First-principles data

HISS gives Na2In2OSe3 (space group C2) a lowest zone-centre optic mode frequency (negative when imaginary) of 63.45 1/cm.
HISS gives wurtz-stannite AgCd2GaSe4 (space group Pmn21) a volume of 27 Å^3/atom.
PBEsol predicts that BeMg3S4 (space group Cm) has a volume of 20 Å^3/atom.
r²SCAN gives ScPdP (space group F-43m) a formation energy of -1.1 eV/atom.
PBEsol gives CsAlC2O6 (space group R-3) (remark: doubtful) an average electron effective mass of 1.53 m₀.
PBEsol predicts that TiZr2Pt (space group Ama2) (fixed TiNb2Pt cell) has an electronic density of states near the Fermi level (within about 0.2 eV) of 1.014 states/eV per atom.
r²SCAN gives InAl2NAs2 (space group P3m1) a formation energy of -0.5 eV/atom.
WC predicts that Rb2LiAlCl6 (space group Fm-3m) (remark: doubtful: it includes the strain energy of another functional's geometry) has a formation energy of -1.9 eV/atom.
HSE12s predicts that LiAgIn2Se4 (space group I-4) has an average electron effective mass of 0.18 m₀.
HSE06 gives Hf2MoPd (space group Cmmm) an electronic density of states near the Fermi level (within about 0.4 eV) of 0.510 states/eV per atom.
DD-PBE0 predicts that AlBN2 (space group Pmn21) has a computed Eg^dir of 6.403 eV.
vdW-DF predicts that LaGa4 (space group I4/mmm) has a formation energy of -0.4 eV/atom.
HSE06 predicts that TiPt5 (space group Cmmm) (fixed TiRu5 cell) has an electronic density of states near the Fermi level (within about 0.2 eV) of 0.515 states/eV per atom.
MACE-MPA-0 (machine-learned potential) gives In2SiO (space group I-42d) a formation energy of -0.4 eV/atom.
PBEsol predicts that CdZn3S2Se2 (space group P3m1) (remark: doubtful) has a mean electronic dielectric constant ε∞ of 6.803, a mean κ_lat (T = 300 K) of 8.776 W/mK, a lattice thermal conductivity perpendicular to the c axis at 300 K of 9.536 W/mK, a κph ∥ c at 300 K of 7.257 W/mK, an average lattice thermal conductivity of the isotopically pure crystal at 300 K of 9.076 W/mK and a n∞ (orientational average) of 2.608.
vdW-DF-C09 predicts that ScSbO3 (space group R3m) has a volume of 14 Å^3/atom.
PBEsol predicts that In2AlGaB2Sb6 (space group P1) has a formation energy of 0.2 eV/atom.
PET-OMat-S (machine-learned potential) predicts that HfPd2In (space group Fm-3m) has a bulk modulus B of 141 GPa.
AM05 gives YZn2Ga2 (space group I4/mmm) (pressurized to 3 GPa) an electronic density of states near the Fermi level (within about 0.2 eV) of 0.233 states/eV per atom.
GFN1-xTB (tight binding) gives hcp metallic silver ((11-20)-plane biaxial strain: +2%, cell clamped out of plane) an E_strain of 10.92 meV/atom and a ⟨σ∥⟩ (tension positive) of 4.311 GPa.
r²SCAN predicts that Sr2As2O2Te2Se (space group C2/m) (remark: doubtful) has an average electron effective mass of 0.35 m₀.
PET-MAD-S 1.6 (machine-learned potential) predicts that MgHgSnPbP4 (space group I-4) has an elastic stiffness coefficient c44 of 33.27 GPa, a highest Γ-point phonon frequency of the simulation cell of 358.4 1/cm, an excess enthalpy over a mechanical mixture of I-4 MgHgSn2P4 and I-4 MgHgPb2P4 of -0.878 meV/atom, a Poisson's ratio (Voigt–Reuss–Hill average) of 0.320, a polycrystalline longitudinal sound velocity of 4.124 km/s and a transverse wave speed cT in a polycrystalline solid of 2.122 km/s.
PET-MAD-S 1.6 (machine-learned potential) gives BaAgP (space group P-6m2) (ε_[0001] = -4.5%, uniaxial) a volume of 25 Å^3/atom. Measurements on unstrained BaAgP (P63/mmc) find a volume of 25.76 Å³/atom (diffraction).
HSE06 gives Ti3Si2 (space group P4/mbm) an electronic density of states near the Fermi level (within about 0.2 eV) of 0.541 states/eV per atom.
PET-MAD-S 1.6 (machine-learned potential) predicts that YPt3P (space group P4mm) has a volume of 17 Å^3/atom.
HSE06 predicts that Ta2Mo5 (space group I4/mmm) has an electronic density of states near the Fermi level (within about 0.2 eV) of 0.417 states/eV per atom.
rVV10 predicts that Hf2VSe4Te2 (space group P3m1) has a magnetization M of 0.1 μB/atom.
r²SCAN predicts that ZrTiAl6 (space group P4/mmm) has a ρ(300 K) of 11 micro-ohm cm.
r²SCAN gives WNb3Si3Ge (space group Pm) an electronic density of states near the Fermi level (within about 0.2 eV) of 0.474 states/eV per atom.
vdW-DF-C09 predicts that Ti2SSeTe2 (space group P3m1) has an electronic density of states near the Fermi level (within about 0.2 eV) of 0.459 states/eV per atom.
r²SCAN gives Rb2GeCl2Br4 (space group C2/m) a ρ of 3.760 g/cc, a mean nearest-neighbour distance of 2.682 Å, a unit-cell edge length a of 12.65 Å, a unit-cell parameter b of 7.377 Å, a lattice parameter c of 7.387 Å and an interaxial angle β in the conventional cell of 125.7 °.
r2SCAN+rVV10 predicts that Al5P3As2 (space group R3m) has a computed Eg^dir of 2.679 eV.